We ran DFT-LDA on cubic LiTlCl3 in No. 225 and found that its formation energy from the elements is -1.09 eV/atom.

We ran DFT (PBEsol) on stannite CZTSe ((110)-plane biaxial strain: -0.8%) and found that its strain energy Es is 1.072 meV per atom and its average in-plane normal stress (+ tensile, − compressive) is -0.881 GPa.

When monoclinic ZrHf3Si2Ge2 in No. 6 is calculated with SevenNet-l3i5 (machine-learned potential), the formation energy from the elements is -0.77 eV/atom.

We ran r2SCAN meta-GGA on Cs2AgInBr3Cl3 in Cmcm and found that its orientationally averaged effective hole mass (harmonic average) is 0.670 mₑ and its configurational energy (Fmm2 ordering taken as zero) is 17.99 meV per atom.

We ran DFT (PBEsol) on a sheet of ZrPtS4 (+2% uniaxial strain in its plane, at right angles to a shortest lattice vector, other dimensions held) and found that its average nearest-neighbor distance is 2.435 angstrom, its vertical distance between the top and bottom atoms is 2.958 angstrom, its d_min(Zr–first shell) is 2.549 angstrom and its longest Zr–X distance (X = first-shell neighbor) is 2.568 angstrom.

When Cu2Ga3Al3 in P-4m2 is calculated with PET-MAD-S 1.6 (machine-learned potential), the elastic modulus C44 is 10.56 GPa, the ν_VRH is 0.394, the longitudinal sound speed in the polycrystalline material is 4.438 km s⁻¹, the polycrystalline transverse sound velocity is 1.854 km s⁻¹ and the elastic Debye temperature θD is 254.5 K.

When In2O in Pn-3m (at 2 GPa) is calculated with r2SCAN meta-GGA, the DOS within ~0.2 eV of EF is 0.395 states/eV per atom.

When fcc rhodium metal is calculated with DFT (PBEsol), the total density of states (TDOS) at EF is 1.226 states/eV per atom and the mean Fermi velocity ⟨vF⟩ is 6.357 10⁵ m/s.

We ran DFT (PBE) on rhombohedral ZnFeC2O6 in No. 148 and found that its crystallographic density Dx is 4.059 g/cc, its average nearest-neighbor distance is 1.466 angstrom, its a is 4.720 angstrom, its unit-cell parameter c is 15.34 angstrom and its average nearest-neighbor distance at the 6-coordinate Zn site is 2.145 angstrom.

We ran MACE-MPA-0 (machine-learned potential) on ScGeSbTe4 in Cmme (+1.6% biaxial strain in the (001) plane) and found that its strain energy Es is 3.332 meV per atom and its average in-plane normal stress (+ tensile, − compressive) is 1.061 GPa.

When orthorhombic titanium orthosilicate (TiSiO4) in No. 65 (under an applied pressure of 5 GPa) is calculated with rev-vdW-DF2, the theoretical bandgap energy is 1.05 eV.

When PbBr2 in Cmce is calculated with DFT-LDA (remark: doubtful: a label or description may not fit the structure that was computed), the atomic volume is 33.0 A^3/atom. In the lab, PbBr2 (Pnma) shows a volume of 30.34 Å³/atom (diffraction).

We ran DFT (PBE) on Cu2AuBi in F-43m (remark: doubtful: the k-mesh, or the interpolation on it, may be too coarse) and found that its DOS within ~0.2 eV of EF is 0.470 states/eV per atom and its mean Fermi velocity ⟨vF⟩ is 7.413 10⁵ m/s.

We ran r2SCAN meta-GGA on cubic barium disilicide in No. 213 and found that its crystallographic density Dx is 4.205 g/cc, its average nearest-neighbor distance is 2.765 angstrom, its a is 6.736 angstrom and its average nearest-neighbor distance at the 8-coordinate Ba site is 3.400 angstrom. As measured, it has a = 6.715 Å (SrSi2 type). As measured, BaSi2 (orthorhombic BaSi2 type, Pnma) has a density of 3.68 g/cm³.

We ran r2SCAN meta-GGA on ThGeSe in I4/mmm (+2.4% uniaxial strain along [100], other dimensions held) and found that its strain energy Es is 7.021 meV per atom and its uniaxial stress (tension positive) is 3.794 GPa.

When rhombohedral MgInAlO4 in No. 160 is calculated with MACE-MPA-0 (machine-learned potential), the elastic modulus C44 is 72.91 GPa, the ν_VRH is 0.311, the longitudinal sound speed in the polycrystalline material is 7.163 km s⁻¹, the polycrystalline transverse sound velocity is 3.752 km s⁻¹ and the elastic Debye temperature θD is 553.0 K.

When rhombohedral Pb6PAs3 in No. 166 is calculated with PET-MAD-S 1.6 (machine-learned potential), the bulk modulus is 39 GPa.

We ran GFN1-xTB (tight binding) on orthorhombic Sn2GeSi2 in No. 44 (under uniaxial strain of +1.2% in the [100] direction) and found that its atomic volume is 26.5 A^3/atom.

When cubic Co3AlF12 in No. 229 is calculated with PBE+U, the theoretical gap between occupied and unoccupied bands at the sampled k-points (may overestimate the band gap, reported as 0 below 0.1 eV) is 0.71 eV.

When monoclinic Ti3IrSi4 in No. 6 is calculated with r2SCAN meta-GGA, the a is 4.911 angstrom, the lattice constant b is 3.759 angstrom, the unit-cell parameter c is 6.215 angstrom, the crystallographic density Dx is 6.489 g/cc, the average nearest-neighbor distance is 2.475 angstrom and the lattice angle β of the conventional cell is 91.64 degrees.

We ran PBE+D3 on orthorhombic SrSi6N8 in No. 44 (uniaxial strain ∥ [001]: -4.5%, transverse dimensions constant) and found that its theoretical bandgap energy is 3.40 eV. Experimentally, unstrained SrSi6N8 (Imm2) has a band gap of 3.6 eV (powder, diffuse reflectance edge).

We ran GFN1-xTB (tight binding) on rhombohedral bismuth(III) selenide in No. 166 ((0001)-plane biaxial strain: +1.6%) (remark: without LO-TO splitting) and found that its highest phonon wavenumber at q = 0 (without LO–TO splitting) is 203 cm^-1. In the lab, unstrained Bi2Se3 (R-3m) shows a highest zone-centre phonon of 180 cm⁻¹ (bulk A1g(2) mode, cooled in He-flow cryostat, Raman scattering).

When monoclinic CsInS3 in No. 14 is calculated with DFT (PBEsol), the formation energy from the elements is -0.75 eV/atom.

When an atomically thin sheet of TaSnS4 is calculated with DFT (PBEsol), the work function φ is 5.51 eV.